At the rev-vdW-DF2 level, the neutral S vacancy (site 1 of 2) in Hf₂S₂SeTe (space group Pm) (calculated in a cell of 24 atoms) shows a DOS near EF (about ±0.4 eV) of 0.378 states/eV per atom. When the (001) surface of TiC (Fm-3m) is measured, the work function is 3.8 eV ((001) face, experiment quoted from Oshima et al.). According to BLYP, the (001) surface of rock-salt TiC (space group Fm-3m) (8.6 Å film) has an E_vac − EF of 4.17 eV.